Computed values

compound, space group, case, method, result, experiment
Ba3TiS5, "Pnma, no. 62", -, r²SCAN+rVV10 with independent particles and HSE06's gap, ε_∞ (IPA) 5.35, -
TeSe, "P3_221, no. 154", "gap: HSE06, wavelength: 589, thickness: 500", r²SCAN+D4 with independent particles and HSE06's gap, ε_∞ (IPA) 14.42, -
CaNH, R3m, "gap: HSE06, wavelength: 589, thickness: 500", r²SCAN with independent particles and HSE06's gap, ε_∞ (IPA) 4.09, -
RbPt2Se3, R-3m, -, r²SCAN+rVV10 with independent particles and r²SCAN+rVV10's gap, ε_∞ (IPA) 9.95; polarization-dependent absorption edge shift 0.24 eV, -
SrAlSiH, "P3m1, no. 156", -, r²SCAN+rVV10 with independent particles and r²SCAN+rVV10's gap, ε_∞ (IPA) 11.87; polarization-dependent absorption edge shift 0.00 eV, -
ilmenite-type TiSnO3, R-3, -, "an independent-particle absorption spectrum (r²SCAN, shifted to HSE06's gap)", ε_∞ (IPA) 4.99; Δn(ω→0) in the IPA 0.112; static refractive index in the independent-particle approximation 2.23; polarization-dependent absorption edge shift 0.46 eV; calculated absorption onset relative to the band gap 0.50 eV, -
NiSc6Cl10, "P-1, no. 2", -, r²SCAN+rVV10 with independent particles and HSE06's gap, ε_∞ (IPA) 7.08; polarization-dependent absorption edge shift 0.11 eV; theoretical maximum solar cell efficiency for a film 30 nm thick 16.8 %; absorption coefficient at 589 nm 13.19 per μm, -
RbCd4As3, P4/mmm, -, r²SCAN+rVV10 with independent particles and r²SCAN+rVV10's gap, ε_∞ (IPA) 13.13; polarization-dependent absorption edge shift 0.23 eV, -
ordered TlI1.5Br0.5, "I4mm, no. 107", "gap: HSE06, wavelength: 1550, thickness: 500", r²SCAN+rVV10 with independent particles and HSE06's gap, ε_∞ (IPA) 6.44, -
InOBr, "Pmmn, no. 59", -, r²SCAN+rVV10 with independent particles and HSE06's gap, ε_∞ (IPA) 3.87; V-number 23.3; polarization-dependent absorption edge shift 0.27 eV; theoretical maximum solar cell efficiency for a film 500 nm thick 0.9 %; absorption coefficient at 589 nm 0.00 per μm, -
SrP, "Immm, no. 71", "gap: own, wavelength: 589, thickness: 500", r²SCAN with independent particles and r²SCAN's gap, ε_∞ (IPA) 7.01, -
CaThNb2O8, "C2, no. 5", -, "an independent-particle absorption spectrum (r²SCAN, shifted to HSE06's gap)", ε_∞ (IPA) 4.35; Δn(ω→0) in the IPA 0.095; static refractive index in the independent-particle approximation 2.09; double refraction at 589 nm (if that is longer than the direct-gap wavelength) 0.104; refractive index n at 589 nm (below the direct band gap) 2.13; polarization-dependent absorption edge shift 0.11 eV, -
Tc4O11F6, "P-1, no. 2", -, r²SCAN+rVV10 with independent particles and HSE06's gap, ε_∞ (IPA) 4.71; V-number 13.3; polarization-dependent absorption edge shift 0.27 eV; theoretical maximum solar cell efficiency for a film 500 nm thick 1.4 %; absorption coefficient at 589 nm 0.00 per μm, -
K2SnI4, "C2/m, no. 12", -, r²SCAN+rVV10 with independent particles and HSE06's gap, ε_∞ (IPA) 3.96; polarization-dependent absorption edge shift 1.21 eV; theoretical maximum solar cell efficiency for a film 500 nm thick 11.2 %; absorption coefficient at 589 nm 0.00 per μm, -
Sr3(BO3)2, R-3c, -, r²SCAN+rVV10 with independent particles and HSE06's gap, ε_∞ (IPA) 2.89; V-number 65.3; polarization-dependent absorption edge shift 0.37 eV; absorption coefficient at 589 nm 0.00 per μm, -
Rb4Hg3Sn3F18, "C2/m, no. 12", -, r²SCAN+rVV10 with independent particles and HSE06's gap, ε_∞ (IPA) 2.90; polarization-dependent absorption edge shift 1.41 eV; absorption coefficient at 589 nm 0.00 per μm, -
Cs2AgI5, "Pm, no. 6", -, r²SCAN+rVV10 with independent particles and HSE06's gap, ε_∞ (IPA) 5.69; polarization-dependent absorption edge shift 1.79 eV; theoretical maximum solar cell efficiency for a film 500 nm thick 22.4 %; absorption coefficient at 589 nm 44.49 per μm, -
LiAg3Te4, "Pnma, no. 62", -, r²SCAN+rVV10 with independent particles and HSE06's gap, ε_∞ (IPA) 14.59; polarization-dependent absorption edge shift 0.34 eV; theoretical maximum solar cell efficiency for a film 30 nm thick 16.9 %; absorption coefficient at 589 nm 54.09 per μm, -
rock-salt AgCl, Fm-3m, "gap: HSE06, wavelength: 589, thickness: 500", r²SCAN+rVV10 with independent particles and HSE06's gap, ε_∞ (IPA) 4.38, electronic permittivity = 4 (square of refractive index)
rock-salt CsF, "Fm-3m, no. 225", "gap: own, wavelength: 589, thickness: 500", r²SCAN with independent particles and r²SCAN's gap, ε_∞ (IPA) 2.42, electronic permittivity = 2.16 (293 K)
ZnP2S3, P3, -, r²SCAN+rVV10 with independent particles and HSE06's gap, ε_∞ (IPA) 5.60; V-number 17.0; polarization-dependent absorption edge shift 0.30 eV; theoretical maximum solar cell efficiency for a film 500 nm thick 0.5 %; absorption coefficient at 589 nm 0.00 per μm, -